{"formula": "tetragonal PTO", "case": "-0.8% isotropic strain within the (001) plane", "expt.": "unstrained PbTiO3 (P4mm): volume = 12.62 Å³/atom (298 K, diffraction)", "xc": "PET-MAD-S 1.6 (machine-learned potential)", "atomic volume [A^3/atom]": 13.2}
{"formula": "Co4Hf4Si7", "sg": "I4/mmm", "case": "+3% biaxial strain in the (001) plane, other dimensions held", "xc": "SevenNet-0 (machine-learned potential)", "E_strained − E_unstrained [meV/atom]": 32.27, "mean biaxial stress (tension positive) [GPa]": 11.43}
{"formula": "Y2TaNbO8", "sg": "#5", "case": "+2% isotropic strain within the (001) plane", "xc": "GGA-PBEsol", "atomic volume [A^3/atom]": 12.3}
{"formula": "Gd3ZrBi5", "sg": "P63/mcm", "xc": "PBE+U", "largest on-site spin moment [μ_B]": 6.950}
{"formula": "GaAl3N4", "sg": "#8", "case": "Cm site ordering, fraction of unlike pairs = 42%", "xc": "GGA-PBEsol", "atomic volume [A^3/atom]": 10.7}
{"formula": "InAl2As3", "sg": "#156", "case": "in the unit cell of InAl2Sb3", "xc": "DFT-LDA", "computed band gap [eV]": 0.00}
{"formula": "SnGe", "sg": "P3m1", "case": "-2.4% uniaxial strain along [0001]", "xc": "GGA-PBEsol", "a-axis lattice constant [Å]": 4.334, "unit cell dimension c [Å]": 13.88, "mass density [g/cc]": 5.630, "avg. NN distance r_NN [Å]": 2.591, "shortest Ge–neighbor distance in the first coordination shell [Å]": 2.473, "distance from Ge to its farthest first-shell neighbor [Å]": 2.639}
{"formula": "Pt6GeSi2", "sg": "#157", "case": "+2.25% isotropic strain within the (0001) plane", "xc": "PET-MAD-S 1.6 (machine-learned potential)", "E_strained − E_unstrained [meV/atom]": 5.839, "mean biaxial stress (tension positive) [GPa]": 2.727}
{"formula": "phosphorus", "case": "sheet", "xc": "PBE+D3", "electron affinity [eV]": 4.32}
{"formula": "Sn2SeTe", "sg": "#166", "xc": "GGA-PBE", "incompressibility [GPa]": 45}
{"formula": "ZrTiTa2Si2", "sg": "#38", "case": "at 9 GPa", "xc": "r²SCAN", "distance from Si to its farthest first-shell neighbor [Å]": 2.911, "(V − V_0)/V_0 [%]": -5.256}
{"formula": "NbMoCo6", "sg": "#187", "case": "uniaxially strained by -2.25% along [0001], zero transverse strain", "xc": "GGA-PBE", "remark": "doubtful", "net spin moment [μB/atom]": 0.09}
{"formula": "MgHgAs2O7", "sg": "#5", "xc": "HSE06@PBE", "computed E_g (direct) [eV]": 3.498}
{"formula": "BaSrF4", "sg": "P4/nmm", "xc": "GGA-PBEsol", "static dielectric constant ε_0": 7.9}
{"formula": "NbWV2O8", "sg": "#35", "case": "+1.2% isotropic strain within the (100) plane", "xc": "GGA-PBEsol", "density of electronic states g(E) within roughly 0.4 eV on either side of the Fermi level [states/eV per atom]": 0.426, "spin polarization around the Fermi energy [%]": 14.43, "largest on-site spin moment [μ_B]": 1.527, "E_strained − E_unstrained [meV/atom]": 4.322, "mean biaxial stress (tension positive) [GPa]": 5.809}
{"formula": "Al2Cu", "sg": "#164", "case": "+4.5% isotropic strain within the (11-20) plane", "xc": "revTPSS", "density of electronic states g(E) within roughly 0.2 eV on either side of the Fermi level [states/eV per atom]": 0.267, "Fermi velocity averaged over the Fermi surface [10⁵ m/s]": 10.37}
{"formula": "iridium", "expt.": "volume = 14.15 Å³/atom (diffraction)", "xc": "SCAN", "atomic volume [A^3/atom]": 13.6}
{"formula": "Sr3Hf2TiO9", "sg": "#164", "xc": "SevenNet-0 (machine-learned potential)", "atomic volume [A^3/atom]": 13.5}
{"formula": "Sr2ScNbO6", "sg": "#15", "xc": "SevenNet-l3i5+D3(BJ) (machine-learned potential)", "atomic volume [A^3/atom]": 13.3}
{"formula": "ReMoN2O2", "sg": "Pc", "case": "at 4 GPa", "xc": "GGA-PBE", "distance from Mo to its farthest first-shell neighbor [Å]": 2.137, "(V − V_0)/V_0 [%]": -1.450}
{"formula": "MgZn2HgSe4", "sg": "#25", "case": "+1% isotropic strain within the (001) plane", "xc": "PBE+D3(BJ)", "E_strained − E_unstrained [meV/atom]": 0.752, "mean biaxial stress (tension positive) [GPa]": 0.477}
{"formula": "Zn2STe", "sg": "P3m1", "case": "at 0.5 GPa", "xc": "PET-MAD-S 1.6 (machine-learned potential)", "atomic volume [A^3/atom]": 23.8}
{"formula": "NbW2MoSe8", "sg": "#25", "case": "under uniaxial strain of +3% in the [001] direction", "xc": "PBE+D3(BJ)", "computed band gap [eV]": 0.00}
{"formula": "hcp calcium", "sg": "#194", "expt.": "Ca (Fm-3m): volume = 43.63 Å³/atom (299 K, diffraction)", "xc": "DFT-LDA", "atomic volume [A^3/atom]": 38.5}
{"formula": "PbTl2GeTe2", "case": "sheet, uniaxially strained by -2.4% along a shortest lattice vector", "xc": "GGA-PBEsol", "E_strained − E_unstrained [meV/atom]": 2.762, "2D uniaxial stress σ (positive in tension) [N/m]": -1.274}
{"formula": "SnSiO4", "sg": "#65", "case": "+0.5% isotropic strain within the (010) plane", "xc": "PET-MAD-S 1.6 (machine-learned potential)", "E_strained − E_unstrained [meV/atom]": 1.152, "mean biaxial stress (tension positive) [GPa]": 3.738}
{"formula": "Cu4GeP10", "sg": "#160", "xc": "PBE+D3", "computed band gap [eV]": 0.00}
{"formula": "TiSi2GeO8", "sg": "P-1", "xc": "GW (G₀W₀@PBEsol)", "computed band gap [eV]": 3.94}
{"formula": "GeBiInSe4", "sg": "#119", "xc": "DFT-LDA", "remark": "without LO-TO splitting", "highest Γ-point phonon frequency [cm-1]": 150}
{"formula": "Ti3Ge", "sg": "#223", "xc": "r²SCAN+rVV10", "density of electronic states g(E) within roughly 0.2 eV on either side of the Fermi level [states/eV per atom]": 1.437}
{"formula": "Mg2PI", "sg": "#160", "xc": "PBEsol+D3(BJ)", "remark": "doubtful", "directionally averaged hole effective mass (harmonic mean) [m_e]": 0.434}
{"formula": "Ti3WSi4", "sg": "#6", "xc": "PET-OMAD-S (machine-learned potential)", "incompressibility [GPa]": 165}